NbWS2Se2 in P3m1, trigonal | GGA-PBE (remark: doubtful: it includes the strain energy of another functional's geometry) | formation energy from the elements -0.80 eV per atom
Sb2SeTe2 in C2/m, monoclinic, (001)-plane biaxial strain: +1% | PET-OMAD-S+D3(BJ) (machine-learned potential) | average volume per atom 28.1 Å^3/atom; vs experiment: unstrained Sb2SeTe2 (R-3m): volume 30.32 Å³/atom (302 K, diffraction)
PbCl2 in P4_2/mnm, tetragonal | HSE06@PBE | calculated bandgap energy 3.95 eV; vs experiment: PbCl2 (orthorhombic, Pnma): band gap 4.88 eV (298 K)
HgGaSSe, isolated sheet | PET-OMat-S (machine-learned potential) | average two-dimensional elastic modulus E2D 32.63 N/m
wurtzite CdS in P63mc | HSE06@PBE | calculated bandgap energy 1.99 eV; vs experiment: band gap 2.42 eV (hexagonal)
Rb5Fe2CrO6 in I-42d, tetragonal | PBE+U | maximum local spin moment 3.650 μB
CdZn3S3Se in R3m | SevenNet-0 (machine-learned potential) | Voigt–Reuss–Hill shear modulus 23.30 GPa | VRH Young's modulus 62.18 GPa | elastic stiffness constant C11 100.4 GPa | elastic stiffness constant C12 48.16 GPa | elastic stiffness constant C13 40.51 GPa | elastic stiffness constant C33 103.5 GPa
NbPCl in P-6m2 | PBE+D3(BJ) | formation energy from the elements -0.54 eV per atom
Ta3Mo in P4/mmm, -2.25% biaxial strain in the (001) plane | DFT-LDA | average volume per atom 16.3 Å^3/atom
CoPd3Cu2Sn6 in P-3m1 | DFT-LDA | DOS near EF (about ±0.4 eV) 0.480 states/eV per atom
In3GaPAs3 in Pmm2, orthorhombic, (001)-plane biaxial strain: -1% | GGA-PBEsol | average volume per atom 25.8 Å^3/atom
TiWO5 in I4mm, tetragonal | r²SCAN (remark: doubtful) | electron effective mass 0.42 mₑ